{"compound": "CdI2", "space_group": "P-3m1", "system": "sheet, 4 layers", "method": "rVV10", "cleavage energy [J/m^2]": 0.28}
{"compound": "beta-Ti3Au", "space_group": "Pm-3n", "system": "Cu substituting for Ti, 1 in 24", "method": "DFT-r2SCAN", "ΔE_sub [eV]": 1.06}
{"compound": "hexagonal LaV6Sn6 (10-11) surface", "space_group": "P6/mmm", "system": "8.4 Å film", "method": "DFT-PBEsol", "computed band-gap energy [eV]": 0.00}
{"compound": "Y3PtAl3Si2", "space_group": "P-62m", "system": "(10-10) surface, 11.8 Å film", "method": "HSE12", "computed band-gap energy [eV]": 0.00}
{"compound": "trigonal GaAl3AsSb3 (11-20) surface", "space_group": "P3m1", "system": "6.4 Å film", "method": "DFT-PBEsol", "ionization potential [eV]": 5.06}
{"compound": "rhombohedral Ru2Co5 (0001) surface", "space_group": "R-3m", "system": "14.2 Å film", "method": "PET-OMat-S (machine-learned potential)", "γ_surf [J/m^2]": 2.21}
{"compound": "Ir2PtGe4", "space_group": "C2/m", "method": "PET-OMat-S (machine-learned potential)", "remark": "without LO-TO splitting", "highest optical phonon frequency at Γ [1/cm]": 264}
{"compound": "Y2BiTe", "space_group": "R-3m", "system": "(11-20) surface, 10.9 Å film", "method": "DFT-r2SCAN", "γ_surf [J/m^2]": 0.86}
{"compound": "tetragonal Nb2Pt9Au", "space_group": "P4/mmm", "system": "neutral Au antisite on the Nb site (Au_{Nb}), 24-atom cell", "method": "HSE12s", "mean density of states in a window of roughly ±0.4 eV centred on EF [states/eV per atom]": 0.601}
{"compound": "PdAgF4", "system": "(100) slab, about 11 Å thick ({110} on the underlying tetragonal axes), with Cl for the outermost F", "method": "DFT-HSE06", "computed band-gap energy [eV]": 0.00}
{"compound": "tetragonal BaCa2Mg", "space_group": "P4/mmm", "system": "Zn incorporated on the Mg sublattice (Zn_{Mg}), 1 in 8", "method": "DFT-HSE06", "mean density of states in a window of roughly ±0.4 eV centred on EF [states/eV per atom]": 0.993}
{"compound": "tetragonal Pt8Al21", "space_group": "I41/a", "system": "Co incorporated on the Pt sublattice (Co_{Pt}) (10-fold site), 1 in 16", "method": "r2SCAN+SOC", "mean density of states in a window of roughly ±0.4 eV centred on EF [states/eV per atom]": 0.200}
{"compound": "β-GaS", "space_group": "P63/mmc", "method": "PBEsol+SOC", "computed largest spacing between adjacent energy levels near the Fermi level [eV]": 1.551, "computed occupied-unoccupied gap [eV]": 1.551, "experimental value": "band gap = 2.53 eV (beta polytype, hexagonal, 300 K, photomodulated reflectance)"}
{"compound": "hexagonal Mg4Ir2GeSi", "space_group": "P-6m2", "method": "DFT-r2SCAN", "length of lattice vector a [Å]": 4.218, "c-axis lattice parameter [Å]": 8.796}
{"compound": "Ca6AuZn5", "space_group": "Cmmm", "system": "(010) surface, 15.3 Å film", "method": "DFT-r2SCAN", "work function Φ [eV]": 3.16}
{"compound": "trigonal HfZrTi4N6", "space_group": "P3m1", "system": "O incorporated on the N sublattice (O_{N}) (site 2 of 6), 1 in 24", "method": "DFT-r2SCAN", "ΔE_sub [eV]": -1.37}
{"compound": "MnHfF6", "space_group": "Fm-3m", "system": "Y substituting for Hf, 1 in 4", "method": "DFT-r2SCAN", "total magnetization of the cell [μ_B]": 19, "maximum atom-resolved spin moment [μ_B]": 4.447}
{"compound": "ScIn3GaN5", "space_group": "R3m", "system": "(11-20) surface, 6.9 Å film", "method": "rMS-RPBEl", "ionization potential [eV]": 4.67}
{"compound": "rhombohedral CoCu6", "space_group": "R-3", "method": "DFT-PBEsol", "V/N [A^3/atom]": 11.2}
{"compound": "trigonal Y3Sc3IrTe2", "space_group": "P31m", "method": "MS0", "mean density of states in a window of roughly ±0.4 eV centred on EF [states/eV per atom]": 0.914}
{"compound": "AuBi", "system": "(110) slab, about 10 Å thick, with Pd for the outermost Au", "method": "DFT-PBEsol", "average nearest-neighbour interatomic distance [Å]": 2.775, "thickness t measured between outermost atomic centres [Å]": 7.837, "distance from a substituent to the closest unsubstituted atom of the slab [Å]": 2.700}
{"compound": "Y2Sc2In2O", "space_group": "I4/mmm", "system": "W substituting for Sc, 10% W", "method": "DFT-PBEsol", "remark": "doubtful: the average over energy may be far from the value at the Fermi level itself, and can even change the other way", "mean density of states in a window of roughly ±0.4 eV centred on EF [states/eV per atom]": 0.599}
{"compound": "PdNi2InSb", "space_group": "P3m1", "system": "(11-20) surface, 8.4 Å film", "method": "DFT-PBEsol", "mean density of states in a window of roughly ±0.2 eV centred on EF [states/eV per atom]": 0.616}
{"compound": "tetragonal DyAu2Al2 (100) surface", "space_group": "P4/nmm", "system": "4.3 Å film", "method": "BLYP+U+SOC", "remark": "doubtful: it includes the strain energy of another functional's geometry", "γ_surf [J/m^2]": 0.69}
{"compound": "tetragonal Cu2ZnAlSe4", "space_group": "I-42m", "system": "Cd incorporated on the Al sublattice (Cd_{Al}), 1 in 4", "method": "DFT-PBEsol", "ΔE_sub [eV]": 1.51}
{"compound": "Rb2CaZn2S4", "space_group": "C2/m", "method": "DFT-r2SCAN", "polycrystalline shear modulus in the Voigt-Reuss-Hill approximation [GPa]": 20.16, "Young's modulus (Voigt–Reuss–Hill average) [GPa]": 50.21, "Poisson's ratio (Voigt–Reuss–Hill average)": 0.245, "isotropic aggregate VP [km/s]": 4.159, "shear sound speed (polycrystalline) [km/s]": 2.416, "θD from the mean sound velocity [K]": 272.6}
{"compound": "triclinic LiC2HO2", "space_group": "P-1", "method": "DFT-HSE06", "computed minimum direct energy gap [eV]": 4.966}
{"compound": "Mg5In4Ga", "space_group": "P4/mmm", "method": "SOGGA", "mean density of states in a window of roughly ±0.4 eV centred on EF [states/eV per atom]": 0.377}
{"compound": "monoclinic SbSe2", "space_group": "C2/m", "system": "nanosheet, 2 layers", "method": "r2SCAN+D3(BJ)", "reciprocal of the direction-averaged inverse hole effective mass [mₑ]": 0.361}
{"compound": "orthorhombic Rh6Zn5B (001) surface", "space_group": "Immm", "system": "18.4 Å film", "method": "r2SCAN+SOC", "γ_surf [J/m^2]": 1.73}
{"compound": "monoclinic ZnCd5S5Se", "space_group": "P2", "method": "DFT-PBEsol", "bulk modulus K [GPa]": 62}
{"compound": "trigonal Zn6S5Se (10-10) surface", "space_group": "P31m", "system": "5.7 Å film", "method": "GAM", "conduction band minimum below the vacuum level [eV]": 3.35}